First-principles data

Task: estimate the BLYP result for Nb2CuTl3Se12 (No. 14) (remark: it relaxed far from the starting structure).
Answer: E_f -0.5 eV per atom

Task: estimate the vdW-DF-cx result for ThCr2Si2-type Pd2LaAs2.
Answer: E_f -0.9 eV per atom

Q: What does BEEF-vdW give for orthorhombic ZnGeN2 (No. 33)?
A: The E_f is -0.1 eV per atom.

Task: estimate the OFR2 result for L12 TaRh3 (Pm-3m).
Answer: E_f -0.6 eV per atom

Task: estimate the r2SCANh result for K3SmAs2S8 (C2/c).
Answer: E_f -1.1 eV per atom

As measured, GeO2 (P3121) has a formation enthalpy of -550 kJ/mol, or -1.9 eV/atom (298 K, thermochemical tables).
Task: estimate the revPBE result for α-quartz GeO2 (P3121).
Answer: E_f -1.5 eV per atom

Experiment gives K3AlF6 (I41/a) a formation enthalpy of -3330 kJ/mol, or -3.45 eV/atom (298 K, thermochemical tables).
Q: What does B3LYP give for β-K3AlF6 (I4/m)?
A: The E_f is -3.4 eV per atom.

In experiments on NiZr (Cmcm), the formation enthalpy is -101 kJ/mol (298 K, direct synthesis calorimetry).
Task: estimate the vdW-DF-cx result for CrB-type NiZr.
Answer: E_f -0.5 eV per atom

Q: What does MS2 give for Ni3Ta (No. 11)?
A: The E_f is -0.3 eV per atom.

Q: What does GGA-PBE give for Zn3P2S8 (P-4n2)?
A: The E_f is -0.5 eV per atom.

Task: estimate the SCAN result for In2Li2SiSe6 (No. 9).
Answer: E_f -0.9 eV per atom

Q: What does GGA-PBE give for tetradymite-type Sb2Te2Se?
A: The E_f is -0.2 eV per atom.

Q: What does MS2 give for 9R-BaRuO3 (R-3m)?
A: The E_f is -2.0 eV per atom.

Task: estimate the rVV10 result for CeB4 (P4/mbm).
Answer: E_f -0.6 eV per atom

In the lab, Na2SiO3 (Cmc21) shows a formation enthalpy of -1524.4 kJ/mol (crystalline).
Q: What does r2SCANh give for Na2SiO3 (Cmc21)?
A: The E_f is -2.6 eV per atom.

Experimentally, CuS (P63/mmc) has a formation enthalpy of -53 kJ/mol, or -0.275 eV/atom (hexagonal).
Task: estimate the revPBE+D3 result for covellite CuS (P63/mmc).
Answer: E_f -0.1 eV per atom

Experimentally, ZnSnP2 (I-42d) has a formation enthalpy of -86.6 kJ/mol.
Q: What does LDA give for chalcopyrite ZnSnP2 (I-42d)?
A: The E_f is -0.2 eV per atom.

Q: What does B3LYP give for cadmoindite (In2CdS4)?
A: The E_f is -0.7 eV per atom.

Q: What does LAK give for CsSbSe2 (P21/c)?
A: The E_f is -0.8 eV per atom.

Task: estimate the PBE+D3 result for InLiS2 (No. 33).
Answer: E_f -1.0 eV per atom

Measurements on CsOH (Cmcm) find a formation enthalpy of -416.2 kJ/mol (298.15 K).
Q: What does LDA give for CsOH (Cmc21)?
A: The E_f is -1.6 eV per atom.

Task: estimate the vdW-DF2 result for kamiokite (Mo3Fe2O8).
Answer: E_f -1.9 eV per atom

Experimentally, Na2SO3 (P-3) has a formation enthalpy of -1123 kJ/mol (298.15 K).
Q: What does r2SCAN+D3 give for Na2SO3 (No. 147)?
A: The E_f is -1.9 eV per atom.

Q: What does HSEsol give for In2Eu3P4 (No. 58)?
A: The E_f is -1.0 eV per atom.

In the lab, KH (Fm-3m) shows a formation enthalpy of -13.819 kcal/mol (298 K, reaction calorimetry with water).
Q: What does revPBE give for rocksalt KH?
A: The E_f is -0.2 eV per atom.

In the lab, WAg2O4 (phase not stated) shows a formation enthalpy of -221.2 kcal/mol (298 K).
Task: estimate the rev-vdW-DF2 result for γ-WAg2O4.
Answer: E_f -1.3 eV per atom

Experiment gives NaNbO3 (Pbcm) a formation enthalpy of -1315.9 kJ/mol (298 K).
Q: What does BEEF-vdW give for P-phase NaNbO3 (Pbcm)?
A: The E_f is -2.5 eV per atom.

Task: estimate the r2SCAN0 result for Cu2Cs3I5 (No. 62).
Answer: E_f -1.3 eV per atom

Task: estimate the r2SCAN+rVV10 result for Heusler AlVMn2 (No. 225).
Answer: E_f -0.4 eV per atom

In experiments on In2Au (Fm-3m), the formation enthalpy is -18 kcal/mol (298.15 K).
Q: What does RPBE give for In2Au (No. 225)?
A: The E_f is -0.2 eV per atom.

Experiment gives NaClO3 (P213) a formation enthalpy of -365.8 kJ/mol (cubic).
Q: What does RPBE give for NaClO3 (P213)?
A: The E_f is -0.5 eV per atom.

Experimentally, SiS2 (Ibam) has a formation enthalpy of -250.6 kJ/mol (298 K).
Task: estimate the PET-OMat (a learned potential that was trained on PBE), at its own relaxed structure and not DFT's result for orthorhombic SiS2 (No. 72).
Answer: E_f -0.7 eV per atom